Formula, Symmetry, System, experiment, Theory, Remark, Result
S6 Sn1 W2, P3m1, +6.75% shear strain between [1-100] and [11-20], -, r2SCAN+rVV10, -, density of states within about 0.2 eV of the Fermi level 0.053 states/eV per atom
B8 N7 Sb1, Fmm2, -, -, PBE0@PBE, -, computed band gap 2.35 eV
Ti3SiO4, Imm2, -, -, vdW-DF-cx, doubtful: it includes the strain energy of another functional's geometry, formation energy -2.27 eV/atom
Si5GeSb8, Pm, +2% uniaxial strain along [100], -, GGA-PBEsol, -, "energy relative to the unstrained cell 1.388 meV/atom; uniaxial stress, positive in tension 0.686 GPa"
Al4 Ga1 P5, R3m, -, -, LDA, -, computed band gap 1.39 eV
B2 Ga1 N2 P1, P3m1, -, -, r²SCAN, -, transverse speed of sound in a polycrystal 5.207 km/s; elastic Debye temperature 807.0 K
cinnabar-type CdTe, P3221, -, CdTe (4-coordinated): bulk modulus 42 GPa, LDA+SOC, -, bulk modulus 50 GPa
AuO2 (gold dioxide), P42/mnm, -, -, GGA-PBEsol, -, density of states within about 0.2 eV of the Fermi level 0.302 states/eV per atom; energy relative to the Fd-3m structure -182.2 meV/atom
InAl2P2As, Imm2, -, -, PET-MAD-S 1.6 (machine-learned potential), -, formation energy -0.57 eV/atom
FeCo2Ni, P4/mmm, +2.4% biaxial strain in the (001) plane, -, SevenNet-0 (machine-learned potential), -, volume 10.4 Å³/atom
NaScHf2O6, Pmm2, at 3 GPa, -, GGA-PBEsol, -, electron effective mass 0.77 m_e
Ag2ZnSnS4 (AZTS), I-42m, -, -, GGA-PBE, doubtful: it includes the strain energy of another functional's geometry, energy relative to the I-4 structure 18.24 meV/atom
Ga1 In2, P-62m, -, -, LDA, -, formation energy 0.05 eV/atom
In1 Ni2 Sb1, P21, at 6 GPa, -, r²SCAN, -, density of states within about 0.2 eV of the Fermi level 0.401 states/eV per atom
Au1 La1, Cmcm, +4.5% shear strain between [100] and [001], -, PET-OMAD-S (machine-learned potential), doubtful: it relaxed to a cell whose proportions differ from the given one's by over 8%, energy relative to the unstrained cell 3.760 meV/atom; shear stress 1.024 GPa
Hf2 Mo3 N6 W1, P3m1, -1.5% biaxial strain in the (0001) plane, -, r²SCAN, -, lattice constant a 2.869 Å; lattice constant c 17.42 Å; density 12.20 g/cm³; mean distance to the nearest neighbour 2.187 Å; shortest distance from W to its first shell of neighbours 2.181 Å; longest distance from W to its first shell of neighbours 2.183 Å
LiPt2CuO6, R32, -, -, r²SCAN, doubtful: it includes the strain energy of another functional's geometry, formation energy -0.72 eV/atom
Ba1 Ca1 O1 S1, R3m, -, -, SevenNet-l3i5+D3(BJ) (machine-learned potential), -, volume 21.9 Å³/atom
CdAs2 (cadmium diarsenide), Pna21, -, -, PET-OMat-S (machine-learned potential), -, lowest optical phonon at the zone centre (negative if imaginary) 36.49 cm⁻¹
ScGaO3, R3c, -, -, GGA-PBEsol, -, elastic constant C33 253.6 GPa; elastic constant C44 74.45 GPa
Ca1 Mn1 Se2, I41/amd, -, -, LDA (VWN), -, magnetic moment 0.00 μB/atom
GaTe (gallium monotelluride), -, "2D sheet, +0.75% biaxial strain in its plane", -, MACE-MPA-0+D3(BJ) (machine-learned potential), without LO-TO splitting, highest zone-center phonon 246 cm-1
CdI2-type vanadium(IV) telluride, -, +1% uniaxial strain along [0001], unstrained VTe2 (C2/m): volume 24.47 Å³/atom (diffraction), LDA, -, volume 23.9 Å³/atom
Au2 Zn1, Fd-3m, -, -, GGA-PBEsol, -, density of states within about 0.2 eV of the Fermi level 0.351 states/eV per atom
O8 P2 Pb2 Sr1, R-3m, -, -, GGA-PBEsol, -, electron effective mass 0.60 m_e
Ag1 Ni1, P-6m2, -, -, EAM (force field), -, lowest optical phonon at the zone centre (negative if imaginary) 94.98 cm⁻¹
Fe2MnNi9, Cmmm, -, -, GGA-PBEsol, -, formation energy -0.09 eV/atom
SnS2 (stannic sulfide), I4/m, -1.5% uniaxial strain along [001], "unstrained SnS2 (CdI2 type (C6), P-3m1): smallest direct gap 2.88 eV (direct transition, optical absorption)", GGA-PBEsol, -, computed smallest direct gap 0.373 eV
Nb1 O4 Ta1, Pmmm, -, -, rVV10, -, density of states within about 0.4 eV of the Fermi level 0.422 states/eV per atom
HfTi2V3N6, C2/m, -2% uniaxial strain along [001], -, PET-OMAD-S (machine-learned potential), -, volume 9.1 Å³/atom
Sn3SiGe4, P-43m, -, -, GGA-PBE, -, formation energy 0.06 eV/atom
GeTe2 (germanium ditelluride), -, 2D sheet, -, GGA-PBEsol, -, work function 4.22 eV